Simulation summary

According to DFT (PBE), Pb6SSe2Te3 (C2/m) has a mass per unit volume of 7.852 g/cm^3, a ⟨d_NN⟩ of 3.110 Å, a length of lattice vector a of 7.775 Å, a cell length b of 13.47 Å, a unit cell dimension c of 7.780 Å and a conventional unit cell angle β of 109.5 deg. According to DFT (PBE), trigonal Nb2CO (P3m1) has a mass per unit volume of 6.432 g/cm^3, a ⟨d_NN⟩ of 2.024 Å, a length of lattice vector a of 3.243 Å, a unit cell dimension c of 6.061 Å and a mean O-site bond distance (CN = 4) of 2.190 Å. At the rev-vdW-DF2 level, SbB3N4 (C2/m) shows a mass per unit volume of 3.945 g/cm^3, a ⟨d_NN⟩ of 1.538 Å, a length of lattice vector a of 13.10 Å, a cell length b of 2.637 Å, a unit cell dimension c of 10.51 Å and a conventional unit cell angle β of 102.8 deg. According to DFT (PBEsol), tetragonal Fe3Mn (P4/mmm) has a mass per unit volume of 8.561 g/cm^3, a ⟨d_NN⟩ of 2.408 Å, a length of lattice vector a of 2.769 Å, a unit cell dimension c of 5.628 Å and a min. NN distance for Fe of 2.404 Å. According to DFT (PBE), rhombohedral Al2InP3 (R3) has a mass per unit volume of 3.213 g/cm^3, a ⟨d_NN⟩ of 2.409 Å, a length of lattice vector a of 6.903 Å, a unit cell dimension c of 19.66 Å and a mean Al-site bond distance (CN = 4) of 2.403 Å. According to DFT (PBE), trigonal Te2SeO9 (P-3m1) has a mass per unit volume of 4.856 g/cm^3, a ⟨d_NN⟩ of 1.868 Å, a length of lattice vector a of 5.361 Å, a unit cell dimension c of 6.568 Å and a mean Se-site bond distance (CN = 6) of 1.833 Å. At the DFT (PBE) level, AuGaTe2 (C2/m) shows a mass per unit volume of 8.676 g/cm^3, a ⟨d_NN⟩ of 2.914 Å, a length of lattice vector a of 7.208 Å, a cell length b of 4.156 Å, a unit cell dimension c of 7.082 Å and a conventional unit cell angle β of 109.7 deg. At the DFT (PBEsol) level, orthorhombic AlMg (Imma) shows a mass per unit volume of 2.244 g/cm^3, a ⟨d_NN⟩ of 2.988 Å, a length of lattice vector a of 6.008 Å, a cell length b of 8.459 Å and a unit cell dimension c of 5.976 Å. At the DFT (PBEsol) level, hexagonal AlHf6SiC4 (P-6m2) shows a mass per unit volume of 11.12 g/cm^3, a ⟨d_NN⟩ of 2.354 Å, a length of lattice vector a of 3.266 Å, a unit cell dimension c of 18.99 Å and an average distance from the Hf site to the atoms in its nearest-neighbour shell of 2.277 Å. At the DFT (PBEsol) level, TiV4Mo (F-43m) (-0.8% uniaxial strain along [001]) shows a mass per unit volume of 6.859 g/cm^3, a ⟨d_NN⟩ of 2.592 Å, a shortest bond length from V to its first coordination sphere of 2.454 Å, a longest V bond length in the first coordination shell of 2.475 Å and a mean transverse normal strain of 0.335 %. At the DFT (PBEsol) level, tetragonal ReW2Nb (P4mm) shows a mass per unit volume of 16.97 g/cm^3, a ⟨d_NN⟩ of 2.729 Å, a length of lattice vector a of 3.158 Å, a unit cell dimension c of 6.346 Å and a mean Re-site bond distance (CN = 8) of 2.737 Å. As measured, TaC (Fm-3m) has a density of 14.5 g/cm³ (cubic, 293 K) and a = 4.455 Å (rock-salt (B1), most probable value of several determinations). At the DFT (PBEsol) level, rock-salt TaC shows a mass per unit volume of 14.63 g/cm^3, a ⟨d_NN⟩ of 2.221 Å, a length of lattice vector a of 4.442 Å and a mean Ta-site bond distance (CN = 6) of 2.221 Å. According to DFT (PBEsol), tetragonal NbFeSn2O6 (P4/mmm) (remark: doubtful) has a mass per unit volume of 6.588 g/cm^3. At the DFT (PBEsol) level, monoclinic InAlSc4N6 (Pm) shows a mass per unit volume of 5.127 g/cm^3, a ⟨d_NN⟩ of 2.185 Å, a length of lattice vector a of 5.418 Å, a cell length b of 3.150 Å, a unit cell dimension c of 7.699 Å and a conventional unit cell angle β of 90.53 deg. At the r2SCAN meta-GGA level, monoclinic Mg2PbSeTe2 (Cm) shows a mass per unit volume of 4.765 g/cm^3, a ⟨d_NN⟩ of 2.735 Å, a length of lattice vector a of 16.32 Å, a cell length b of 4.601 Å, a unit cell dimension c of 11.04 Å and a conventional unit cell angle β of 97.43 deg. According to DFT (PBEsol), tetragonal Sn4Au2HfCa (P4/mmm) has a mass per unit volume of 10.36 g/cm^3, a ⟨d_NN⟩ of 3.070 Å, a length of lattice vector a of 4.525 Å, a unit cell dimension c of 8.511 Å and a mean Au-site bond distance (CN = 12) of 3.138 Å. At the DFT (PBEsol) level, cubic Ag3NaI4 (P-43m) (-0.75% biaxial strain in the (001) plane) shows a mass per unit volume of 4.946 g/cm^3, a ⟨d_NN⟩ of 2.833 Å, a shortest bond length from Na to its first coordination sphere of 3.007 Å, a longest Na bond length in the first coordination shell of 3.007 Å and a strain component in the direction normal to (001) of 1.236 %. Experiment gives VN (B1 rock-salt, Fm-3m) a density of 6.102 g/cm³ (calculated from X-ray lattice constant). At the DFT (PBE) level, WC-type VN shows a mass per unit volume of 6.254 g/cm^3, a ⟨d_NN⟩ of 2.064 Å, a length of lattice vector a of 2.742 Å, a unit cell dimension c of 2.648 Å and a mean V-site bond distance (CN = 6) of 2.064 Å. According to DFT (PBEsol), hexagonal MgTi (P-6m2) has a mass per unit volume of 3.231 g/cm^3, a ⟨d_NN⟩ of 2.873 Å, a length of lattice vector a of 2.873 Å, a unit cell dimension c of 5.189 Å and a min. NN distance for Ti of 2.873 Å. At the DFT (PBE) level, orthorhombic SnGeO2S2 (Cmmm) shows a mass per unit volume of 4.991 g/cm^3, a ⟨d_NN⟩ of 2.150 Å, a length of lattice vector a of 6.666 Å, a cell length b of 8.427 Å, a unit cell dimension c of 3.405 Å and a mean Sn-site bond distance (CN = 4) of 2.143 Å. According to DFT (PBE), orthorhombic Cd2MgO3 (Cmc21) has a mass per unit volume of 5.385 g/cm^3, a ⟨d_NN⟩ of 2.069 Å, a length of lattice vector a of 3.502 Å, a cell length b of 18.51 Å, a unit cell dimension c of 5.654 Å and a mean Cd-site bond distance (CN = 4) of 2.229 Å. At the DFT (PBEsol) level, orthorhombic HfSi3C2Ge2 (Amm2) shows a mass per unit volume of 5.556 g/cm^3, a ⟨d_NN⟩ of 2.047 Å, a length of lattice vector a of 3.778 Å, a cell length b of 6.142 Å, a unit cell dimension c of 11.13 Å and a mean Hf-site bond distance (CN = 2) of 2.124 Å. According to PBE+D3(BJ), monoclinic HgNSe3 (C2/m) has a mass per unit volume of 6.990 g/cm^3, a ⟨d_NN⟩ of 2.055 Å, a length of lattice vector a of 6.149 Å, a cell length b of 10.73 Å, a unit cell dimension c of 6.736 Å and a conventional unit cell angle β of 105.1 deg. In experiments on Ni2CaAs2 (I4/mmm), a = 4.053, c = 9.9 Å. At the DFT (PBE) level, tetragonal Ni2CaAs2 (I4/mmm) shows a mass per unit volume of 6.058 g/cm^3, a ⟨d_NN⟩ of 2.531 Å, a length of lattice vector a of 4.103 Å, a unit cell dimension c of 10.01 Å and a mean Ca-site bond distance (CN = 16) of 3.212 Å.